Within DFT (PBEsol), orthorhombic yttrium nickel palladium arsenide Y2NiPdAs2 in Pmc21 (+1.6% uniaxial strain parallel to [010]) is found to have an atomic volume of 18.6 Å3/atom.
Within MACE-MPA-0 (machine-learned potential), tetragonal AgO2Rb5S in P4/mmm is found to have an isotropic shear modulus μ (Hill approximation) of 10.37 GPa, a polycrystalline Young's modulus (Hill) of 27.20 GPa, an elastic stiffness c11 of 43.59 GPa, an elastic stiffness c12 of 7.42 GPa, an elastic stiffness c13 of 14.51 GPa and an elastic stiffness c33 of 61.94 GPa.
Within DFT (PBEsol), Li2RhGa in F-43m (+2.4% biaxial strain in the (001) plane, other dimensions held) is found to have a density of electronic states g(E) within roughly 0.2 eV on either side of the Fermi level of 0.346 states/eV per atom, a Fermi velocity averaged over the Fermi surface of 7.444 10⁵ m/s, an energy relative to the unstrained structure of 8.608 meV per atom and a direction-averaged in-plane stress σ_ip (positive for tension) of 4.198 GPa.
triclinic hafnium titanium molybdenum oxide HfTiMo2O10 in P-1 was studied in DFT (PBEsol), where its lowest zone-centre optic mode frequency (negative when imaginary) equals 45.79 cm^-1, its average ε_∞ equals 4.364 and its mean long-wavelength refractive index equals 2.089.
Within DFT (r2SCAN), monoclinic Ga3InN3Sb in Cm is found to have an average nearest-neighbor distance at the 3-coordinate Ga site of 1.932 Å.
L12 Ni3Fe in Pm-3m (+4.5% biaxial strain in the (111) plane) was studied in EAM (force field), where its atomic volume equals 11.1 Å3/atom. When unstrained Ni3Fe (Pm-3m) is measured, the volume is 11.14 Å³/atom (diffraction).
Y2Co5As2 in P4/mmm was studied in MS-PBEl (remark: doubtful: it includes the strain energy of another functional's geometry), where its ΔE_f equals -0.34 eV per atom.
Within DFT (PBEsol), monoclinic potassium rubidium silver bromide KRb5Ag2Br4 in C2/m is found to have a bulk modulus of 12 GPa.